Computed values

AM05 run on potassium ferrite (Pbca, no. 61) finished: a-axis length = 5.604 Å, unit cell dimension b = 11.208 Å, c-axis length = 15.779 Å [measured: a = 5.6, b = 11.26, c = 15.941 Å (320 K, neutron powder diffraction, on the paper's own axes)]
HSE06 run on C15 GdAl2 finished: a-axis length = 7.906 Å [measured: a = 7.903 Å (MgCu2 type (C15), X-ray diffraction)]
PBEsol run on LiYbW2O8 (P2/c) finished: a-axis length = 4.953 Å, unit cell dimension b = 5.860 Å, c-axis length = 10.835 Å, angle β between lattice vectors a and c = 114.60 °
r²SCANh run on TiOBr (Pmmn) finished: a-axis length = 3.513 Å, unit cell dimension b = 3.768 Å, c-axis length = 8.796 Å [measured: a = 3.485 Å (short in-plane axis, on the paper's own axes)]
optB88-vdW run on Ni3Ti-type ZrPd3 finished: a-axis length = 5.678 Å, c-axis length = 9.332 Å [measured: a = 5.612, c = 9.235 Å]
r²SCAN0 run on CsCl-type ErAu finished: a-axis length = 3.533 Å [measured: a = 3.527 Å (diffraction)]
r²SCAN+D3 run on LaOs2 (P63/mmc) finished: a-axis length = 5.323 Å, c-axis length = 9.264 Å [measured: a = 5.419, c = 9.083 Å (MgZn2 type (C14))]
r²SCAN0 run on lithium trihydrogen selenite (Pc, no. 7) finished: a-axis length = 5.419 Å, unit cell dimension b = 7.925 Å, c-axis length = 7.089 Å, angle β between lattice vectors a and c = 122.97 °
revTPSS run on Cs2HgCl4 (Pnma) finished: a-axis length = 9.941 Å, unit cell dimension b = 7.732 Å, c-axis length = 14.145 Å [measured: a = 9.814, b = 7.602, c = 13.42 Å (295 K, diffraction, on the paper's own axes)]
PBE+D3 run on AgBiP2S6 (P-1, no. 2) finished: a-axis length = 6.370 Å, unit cell dimension b = 7.096 Å, c-axis length = 9.480 Å, α = 91.85 °, angle β between lattice vectors a and c = 91.67 °, angle between the a and b axes = 95.17 ° [measured: a = 6.383, b = 7.144, c = 9.537 Å (single crystal, 298 K, single-crystal X-ray diffraction, on the paper's own axes)]
r²SCAN0 run on barium copper sulfur fluoride (P4/nmm, no. 129) finished: a-axis length = 4.105 Å, c-axis length = 9.025 Å [measured: a = 4.123, c = 9.033 Å]
rVV10 run on potassium tetraborate (P-1, no. 2) finished: a-axis length = 6.513 Å, unit cell dimension b = 9.597 Å, c-axis length = 10.441 Å, α = 89.48 °, angle β between lattice vectors a and c = 77.28 °, angle between the a and b axes = 78.79 °
r²SCAN+D4 run on sillenite-type Bi12TiO20 finished: a-axis length = 10.164 Å [measured: a = 10.202 Å (γ-Bi2O3-like (bcc), oxygen content 40-δ, powder X-ray diffraction)]
LDA run on ThMn12-type titanium beryllide finished: a-axis length = 7.206 Å, c-axis length = 4.084 Å [measured: a = 7.35, c = 4.19 Å (powder diffraction)]
HSEsol run on Co2Si (Pnma) finished: a-axis length = 4.796 Å, unit cell dimension b = 3.755 Å, c-axis length = 7.001 Å [measured: a = 4.906, b = 3.729, c = 7.09 Å (powder, Guinier X-ray diffraction, on the paper's own axes)]
r²SCAN+D4 run on tetragonal dimanganese boride (I4/mcm, no. 140) finished: a-axis length = 5.081 Å, c-axis length = 4.214 Å [measured: a = 5.148, c = 4.208 Å (CuAl2 type, X-ray diffraction)]
r²SCAN run on half-Heusler HoNiSb finished: a-axis length = 6.286 Å [measured: a = 6.262 Å (MgAgAs type (half-Heusler))]
BLYP run on cotunnite-type thorium(IV) sulfide finished: a-axis length = 7.406 Å, unit cell dimension b = 4.427 Å, c-axis length = 8.823 Å [measured: a = 7.263, b = 4.267, c = 8.617 Å (diffraction, on the paper's own axes)]
OFR2 run on Pt2Al3 (P-3m1, no. 164) finished: a-axis length = 4.197 Å, c-axis length = 5.187 Å [measured: a = 4.207, c = 5.173 Å (Ni2Al3 type, powder XRD with LaB6 standard)]
r²SCAN run on thallium bismuth telluride (R-3m, no. 166) finished: a-axis length = 4.555 Å, c-axis length = 23.824 Å [measured: a = 4.509, c = 23.13 Å (F5_1)]
RPBE run on cubic perovskite TlMnCl3 (Pm-3m) finished: a-axis length = 5.165 Å [measured: a = 5.025 Å (X-ray powder photographs)]
r²SCAN run on delta′-LiAl3 finished: a-axis length = 4.000 Å [measured: a = 4.01 Å (δ' (L1_2), precipitate in Al-Li alloys)]
PBE+D3 run on cesium silver indium chloride double perovskite finished: a-axis length = 10.513 Å [measured: a = 10.47 Å (cubic double perovskite (elpasolite), 300 K, powder XRD)]
r²SCAN run on HfAu3 (Pmmn, no. 59) finished: a-axis length = 4.825 Å, unit cell dimension b = 6.060 Å, c-axis length = 4.915 Å
RPBE run on Zr2Co (I4/mcm, no. 140) finished: a-axis length = 6.373 Å, c-axis length = 5.590 Å [measured: a = 6.366, c = 5.477 Å (tetragonal, X-ray diffraction)]
PBEsol run on calcium metaniobate (Pbcn, no. 60) finished: a-axis length = 14.948 Å, unit cell dimension b = 5.762 Å, c-axis length = 5.193 Å [measured: a = 14.981, b = 5.749, c = 5.224 Å (powder, X-ray diffraction, on the paper's own axes)]
r²SCAN+D3 run on A15 V3Ga (Pm-3n) finished: a-axis length = 4.778 Å [measured: a = 4.82 Å (powder)]
SCAN run on α-magnesium bismuthide finished: a-axis length = 4.659 Å, c-axis length = 7.346 Å [measured: a = 4.675, c = 7.416 Å (α (low-temperature), La2O3 type)]
OFR2 run on fluorite-type lead(II) fluoride finished: a-axis length = 5.887 Å [measured: a = 5.927 Å (β, fluorite type)]
LAK run on BaFeSi4O10 (P4/ncc) finished: a-axis length = 7.547 Å, c-axis length = 16.261 Å [measured: a = 7.495, c = 16.05 Å (gillespite, X-ray diffraction)]
revPBE+D3 run on orpiment (arsenic(III) sulfide) finished: a-axis length = 3.905 Å, unit cell dimension b = 9.124 Å, c-axis length = 12.164 Å, angle β between lattice vectors a and c = 108.30 ° [measured: a = 4.263, b = 9.606, c = 12.184 Å (monoclinic alpha (orpiment), 300 K, P21/c setting, synchrotron powder XRD, on the paper's own axes)]
r²SCAN run on CuSCN (Pbca) finished: a-axis length = 6.618 Å, unit cell dimension b = 10.965 Å, c-axis length = 7.164 Å [measured: a = 6.662, b = 10.994, c = 7.224 Å (diffraction, on the paper's own axes)]